When 1T-HfS2 in P-3m1 (-0.75% uniaxial strain along [11-20]) is calculated with PET-OMat-S+D3(BJ) (machine-learned potential), the E_strain is 0.482 meV per atom and the uniaxial stress (tension positive) is -0.981 GPa.
We ran SOGGA11 on TiSi₂C₃ in P6₃mc and found that its Debye temperature from elastic constants is 590.1 K.
When MoTi₄ in C2/m is calculated with GGA-PBEsol, the speed of sound (longitudinal, polycrystalline) is 5.759 km/s, the speed of sound (shear waves, polycrystal) is 2.847 km/s and the Debye temperature from elastic constants is 376.3 K. Measurements on Ti0.8Mo0.2 (alloy, bcc (β), Im-3m) find a Debye temperature of 305 K (calorimetric, low-temperature specific heat).
When Ba2CoGa in R3m (+1% uniaxial strain along [11-20]) is calculated with PET-OMat-S (machine-learned potential), the E_strain is 0.227 meV per atom and the uniaxial stress (tension positive) is 0.200 GPa.
When CdSiF₆ in Fm3̄m is calculated with HSE, the calculated smallest direct gap is 7.397 eV, the polycrystalline shear modulus in the Voigt-Reuss-Hill approximation is 26.89 GPa, the Young's modulus (Voigt–Reuss–Hill average) is 72.60 GPa, the C11 is 179.2 GPa, the C12 is 31.32 GPa and the C44 is 11.47 GPa.
When Ta5Re in P4/mmm is calculated with r²SCAN+rVV10, the density of states within about 0.2 eV of the Fermi energy is 0.781 states/eV per atom.
We ran vdW-DF-C09 on aluminum nitride in Fm3̄m and found that its volume is 8.5 Å^3/atom. Experiment gives AlN (P63mc) a volume of 10.43 Å³/atom (diffraction).
When Cd₂AgSc in Fm3̄m (+0.8% isotropic strain within the (111) plane) is calculated with TM, the calculated energy gap is 0.00 eV.
When SrCaNBr in R-3m is calculated with PET-OMAD-S+D3(BJ) (machine-learned potential), the C44 is 38.87 GPa, the νH is 0.231, the speed of sound (longitudinal, polycrystalline) is 5.008 km/s, the speed of sound (shear waves, polycrystal) is 2.960 km/s and the Debye temperature from elastic constants is 355.0 K.
When In₄SnS₇ in P3̄m1 (with the lattice vectors of SnIn₄Se₇) is calculated with rVV10, the minimum optical phonon frequency ω_min at the Γ point (imaginary modes negative) is -129.1 cm^-1.
We ran SevenNet-0 (machine-learned potential) on NbZr2 in P6/mmm (remark: without LO-TO splitting) and found that its highest Γ-point phonon frequency is 151 cm^-1.
We ran PBEsol+D3(BJ) on AuCsS in Cmcm and found that its formation energy from the elements is -0.79 eV atom⁻¹.